VW₃ [P4/mmm] / r2SCAN+D3(BJ) / atomic volume: 15.0 Å^3/atom
FeGa₂Se₄ [P4̄2m] / HSE06 (remark: not the ground state) / max. atomic spin moment m_s: 3.582 μB
BaCaGeS₄ [P2₁/m] / PET-MAD-S 1.6 (machine-learned potential) / atomic volume: 25.7 Å^3/atom
EuY₂O₄I [P4/mmm] / r²SCAN / C44: 2.74 GPa / max. atomic spin moment m_s: 6.073 μB / ν (Hill average): 0.343
L12 FePt₃ / mBEEF (remark: not the ground state) / magnetic moment: 1.11 μB per atom [experimental value: Fe0.25Pt0.75 (alloy, Fm-3m): saturation moment per atom 0.94 μB (4.2 K, magnetization)]
Mg₄Zn₂S₄TeSe [Cm], +3% shear strain between [001] and [010] / LDA / strain-induced change in total energy: 1.041 meV per atom / shear component of the stress tensor: 0.489 GPa
NaFeO₆Cl [P312] / MACE-MPA-0+D3(BJ) (machine-learned potential) (remark: doubtful: it relaxed to a cell whose proportions differ from the given one's by over 8%; without LO-TO splitting) / ω_max(Γ): 657 cm⁻¹
MgTiPdIn [F-43m], on the lattice of MgScPdIn / LDA / theoretical energy gap: 0.00 eV
Ag2CuTaTe4 [P-42m], at 1.5 GPa / r²SCAN / static dielectric constant κ: 8.0
ZrTi₃Co₄Si₄ [I4mm] / SCAN (remark: doubtful: it includes the strain energy of another functional's geometry) / formation energy: -0.75 eV per atom
ZnBi₂ZrO₆ [R3] / revPBE0 / theoretical energy gap: 4.99 eV
Ta₂W₂MoN₅ [P3m1], +1.6% uniaxial strain along [0001] / PBEsol / lattice parameter a: 2.870 Å / unit-cell parameter c: 14.49 Å / density: 14.39 g cm⁻³ / mean nearest-neighbour (NN) spacing: 2.184 Å / shortest N–neighbor distance in the first coordination shell: 2.155 Å / longest N–neighbour distance in the first coordination sphere: 2.235 Å